Simulation summary

pyrophanite (MnTiO₃) (#148), (0001) biaxial strain, ε = -3% / PBE / largest spin moment on one atom 3.758 μB; vs measured: unstrained MnTiO3 (trigonal, R-3): ordered moment = 4.55 μB (for Mn, 4.2 K)
AgCdCoF₆ (#163) / PBE+U / largest spin moment on one atom 2.930 μB
V₅FeO₉F₃ (#38) / PBE+U / largest spin moment on one atom 4.310 μB
SrRuO₃ (#74) / HSEsol / largest spin moment on one atom 1.168 μB; vs measured: SrRuO3 (Pnma): ordered moment = 1.4 μB (for Ru, neutron powder diffraction)
Ca₂OsGaO₆ (#225) / HSEsol (remark: not the ground state) / largest spin moment on one atom 1.391 μB
O'3-NaNiO₂ (#12) / PBE / largest spin moment on one atom 0.720 μB; vs measured: ordered moment = 1 μB (monoclinic Jahn-Teller distorted layered structure, powder, for Ni, neutron diffraction)
MnBi₂S₄ (#166) / rev-vdW-DF2 / largest spin moment on one atom 4.267 μB
CuMnSb (I-4m2) / r2SCAN / largest spin moment on one atom 4.200 μB; vs measured: CuMnSb (cubic half-Heusler, F-43m): ordered moment = 3.9 μB (for Mn)